First-principles data

Q: What does r²SCAN give for In₂AlN₃ in P3̄m1 (9 GPa)?
A: The change in volume is -3.858 %.

Task: estimate the HSE03 result for Mg₂ScPd₂ in C2/m.
Answer: density of states within about 0.2 eV of the Fermi level 0.378 states/eV per atom

Q: What does HSE06 give for HgZn₃Se₄ in P3m1?
A: The calculated smallest direct gap is 1.215 eV.

Task: estimate the LDA result for Mg4STe3 in Amm2 (remark: without LO-TO splitting).
Answer: highest zone-center phonon frequency 311 cm⁻¹

Q: What does M06-HF give for AgAlSiS₄ in I4̄ (+1% (001) biaxial strain, out-of-plane dimension fixed)?
A: The calculated smallest direct gap is 9.223 eV.

Q: What does LDA give for ZrTaAlC in P3̄m1?
A: The density of states within about 0.2 eV of the Fermi level is 0.340 states/eV per atom.

Q: What does LAK give for Pt₂CuIn in Pmmm?
A: The volume is 16 Å³ per atom.

Q: What does PET-OMAD-S (machine-learned potential) give for zinc silicate (Zn₂SiO₄) in P3̄m1?
A: The bulk modulus is 137 GPa.

Task: estimate the r²SCAN result for Ag₂AuSn₂ in P3m1 (lattice parameters set to Pd₂AuSn₂ values).
Answer: mean distance to the nearest neighbour 2.689 Å and mean distance from the Ag site to its 11 nearest neighbours 2.914 Å

Task: estimate the HISS result for W₅Mo₄ in I4/mmm (-1% equibiaxial strain in (100)).
Answer: volume 15 Å³ per atom

Q: What does optB88-vdW give for RuNiSi2 in P4mm?
A: The density of states within about 0.2 eV of the Fermi level is 0.481 states/eV per atom and the mean Fermi velocity is 2.523 10⁵ m/s.

Q: What does LDA give for tetradymite Te₂Bi₂S?
A: The volume is 30 Å³ per atom.
Experimentally, Te2Bi2S (R-3m) has a volume of 32.48 Å³/atom (diffraction).

Task: estimate the GGA-PBEsol result for Sc3S4 in I4/mmm (+1.6% biaxial strain in the (100) plane).
Answer: resistivity at 300 K 26 μΩ cm

Q: What does r²SCAN give for Mg₂Zn₂Se₃Te in R3m?
A: The density is 4.347 g/cm³, the mean distance to the nearest neighbour is 2.534 Å, the lattice constant a is 4.190 Å, the lattice constant c is 40.99 Å and the mean distance from the Mg site to its 4 nearest neighbours is 2.569 Å.

Task: estimate the GGA-PBEsol result for Mo₂Ru in I4/mmm.
Answer: resistivity times mean free path, ρλ (in the basal plane) 4.434 10⁻¹⁶ Ω m² and resistivity times mean free path, ρλ (along c) 6.164 10⁻¹⁶ Ω m²

Task: estimate the HSE06 result for α-silver gallium oxide (strained +3% in shear between [112̄0] and [0001]).
Answer: calculated band gap 2.0 eV
When unstrained AgGaO2 (R-3m) is measured, the optical gap is 2.4 eV (powder, optical onset).

Q: What does r2SCAN+rVV10 give for HfAl2Mn3 in P4/mmm?
A: The density of states within about 0.2 eV of the Fermi level is 0.609 states/eV per atom, the spin polarisation near the Fermi level is -31.19 % and the largest spin moment on one atom is 3.421 μB.

Task: estimate the SevenNet-l3i5 (machine-learned potential) result for InAl₄P₃As₂ in Imm2 (-3.6% (001) biaxial strain, out-of-plane dimension fixed).
Answer: energy relative to the unstrained cell 32.11 meV/atom and mean in-plane stress, positive in tension -6.737 GPa

Q: What does rev-vdW-DF2 give for ZrNH in F4̄3m?
A: The volume is 10 Å³ per atom.

Task: estimate the vdW-DF2 result for Sc₇InO₁₂ in Pm.
Answer: formation energy -3.5 eV per atom

Task: estimate the GGA-PBEsol result for KLiO in P4/nmm.
Answer: formation energy -1.5 eV per atom

Task: estimate the rMS-RPBEl result for L12 AlCu₃ (3 GPa).
Answer: volume 12 Å³ per atom

Task: estimate the rVV10+SOC result for MgZnTh₂N₄ in Pmm2.
Answer: mean electron effective mass 0.26 electron masses

Q: What does LDA+SOC give for CaYZn in I4mm?
A: The density of states within about 0.2 eV of the Fermi level is 1.135 states/eV per atom and the mean Fermi velocity is 2.106 10⁵ m/s.